With EAM (force field), we obtain for Pt4Co5 (I4/mmm, No. 139) a V/N of 12.7 Å^3/atom.
With SevenNet-0 (machine-learned potential), we obtain for Pd4TiMg (Cmmm, No. 65) (remark: doubtful: it relaxed to a cell whose proportions differ from the given one's by over 8%) a V/N of 15.7 Å^3/atom.
Calculations on SnS2O8 (C2/m, No. 12) with DFT-LDA yield a V/N of 11.6 Å^3/atom.
Calculations on CoPdSn6 (R-3) with GGA-PBEsol yield a V/N of 23.2 Å^3/atom.
Calculations on calcium hydride (Fm-3m, No. 225) with r²SCAN0 yield a V/N of 13.3 Å^3/atom. In experiments on CaH2 (Pnma), the volume is 12.23 Å³/atom (293 K, diffraction).
With DFT-LDA, we obtain for Au2Ta2C (R-3m, No. 166) a V/N of 14.8 Å^3/atom.
Calculations on Hf2Ni6B (Fm-3m) with PET-OMat-S (machine-learned potential) yield a V/N of 12.3 Å^3/atom.
With r²SCAN+D3(BJ)-ATM, we obtain for CuMo2Al3 (P4/mmm, No. 123) (+1% equibiaxial strain in (001)) a V/N of 14.8 Å^3/atom.
Calculations on Ni2Co3Ru5 (Amm2) (Amm2 order with 30% unlike pairs) with MACE-MPA-0 (machine-learned potential) yield a V/N of 12.6 Å^3/atom.
With MACE-MPA-0 (machine-learned potential), we obtain for BaTi2AlO6 (Cm) (-2% uniaxial strain along [001]) a V/N of 11.3 Å^3/atom.
Calculations on Sr2NiH4 (I4/mmm) with vdW-DF-cx yield a V/N of 13.8 Å^3/atom.
Calculations on SnCu5Mg (P4/mmm, No. 123) with rVV10 yield a V/N of 15.6 Å^3/atom.
Calculations on V7Cu (I4/mmm) with r²SCAN yield a V/N of 13.0 Å^3/atom.
With r²SCAN, we obtain for Ca4Sb2S (I-42d, No. 122) (+1% equibiaxial strain in (001)) a V/N of 28.9 Å^3/atom.
With HSE, we obtain for Li10SiP2S12 (P42mc, No. 105) a V/N of 19.2 Å^3/atom.
With GGA-PBEsol, we obtain for CoSn2 (I4/mcm) (+1.6% biaxial strain in the (100) plane) a V/N of 18.1 Å^3/atom. As measured, unstrained CoSn2 (I4/mcm) has a volume of 18.42 Å³/atom (diffraction).